| compound | symmetry | lab value | method | remark | formation energy [eV/atom] |
|---|---|---|---|---|---|
| Ca12Al14O33 (dodecacalcium hepta-aluminate) | I-4, no. 82 | Ca12Al14O33 (I-43d): formation enthalpy = -3.4104 eV/atom (298 K) | RPBE | - | -2.87 |
| CsLaP4O12 | P21 | - | revTPSS | - | -2.49 |
| LuAg2 | I4/mmm | - | PET-MAD (a learned potential that was trained on r2SCAN), at its own relaxed structure and not DFT's | - | -0.30 |
| CdSb-type zinc monoantimonide | - | formation enthalpy = -3.6 kcal/mol (298 K) | HSE06, corrected for spin-orbit coupling | - | -0.10 |
| alpha-iron tetraphosphide | - | - | r2SCAN0 | - | -0.22 |
| stephanite (Ag5SbS4) | - | - | DFT-PBEsol | - | -0.10 |
| PbTl4Te3 | I4/mcm, no. 140 | - | HSE06+D3 | - | -0.35 |
| AgTlSe2 | P-31m, no. 162 | - | HSE06, corrected for spin-orbit coupling | - | 0.14 |
| zircon-type holmium(III) phosphate | - | formation enthalpy = -1972 kJ/mol (powder, 298.15 K, oxide-melt solution calorimetry) | DFT-PBE | - | -3.03 |
| Ti3Nd2BaO10 | P2_1/m, no. 11 | - | r2SCAN+D3 | it relaxed far from the starting structure | -3.57 |
| chalcopyrite copper gallium ditelluride | - | formation enthalpy = -168.2 kJ/mol, or -0.4358 eV/atom | RPBE | - | -0.29 |
| hercynite (ferrous aluminate) | - | formation enthalpy = -1966.5 kJ/mol | DFT-r2SCAN | - | -2.72 |
| chalcopyrite cadmium silicon diarsenide | - | formation enthalpy = -74.5 kJ/mol | DFT-HSE06 | - | -0.19 |
| alpha-potassium ytterbium double tungstate | - | - | r2SCAN0 | - | -2.70 |
| ZnSeO3 (zinc selenite) | Pbca, no. 61 | ZnSeO3 (phase not stated): formation enthalpy = -155.9 kcal/mol (298 K) | PBE+D3 | - | -1.09 |
| hexagonal tantalum disilicide | - | formation enthalpy = -28 kcal/mol (approximate value) | revPBE | - | -0.46 |
| Tl3PS4 (thallium tetrathiophosphate) | Pnma, no. 62 | - | PBE+D3 | D3 may have made this false | -0.46 |
| L10 HgPt | - | - | RPBE | - | 0.21 |
| BaKB5O9 | P2_1/c, no. 14 | - | optB88-vdW | - | -2.75 |
| black orthorhombic caesium lead triiodide | - | formation enthalpy = -538.9 kJ/mol (solution calorimetry in DMSO) | HSE06, corrected for spin-orbit coupling | - | -1.08 |
| δ-AuSn | P63/mmc | formation enthalpy = -30.51 kJ/mol, or -0.1581 eV/atom (273 K, liquid-metal solution calorimetry) | DFT-r2SCAN | - | -0.13 |
| B6P (boron subphosphide) | R-3m, no. 166 | formation enthalpy = -0.19204 eV/atom (298 K, from white phosphorus; uncertainty up to 25 kcal/mol; assumed Debye temperature used, vapour equilibrium) | r2SCAN0 | - | -0.34 |
| 1T-iron diiodide | - | formation enthalpy = -113 kJ/mol (298 K) | vdW-DF3-opt2 | - | -0.07 |
| K2Si2O5 (dipotassium disilicate) | Cc, no. 9 | formation enthalpy = -2508.7 kJ/mol, or -2.889 eV/atom (monoclinic, 298 K) | DFT-HSE06 | - | -2.61 |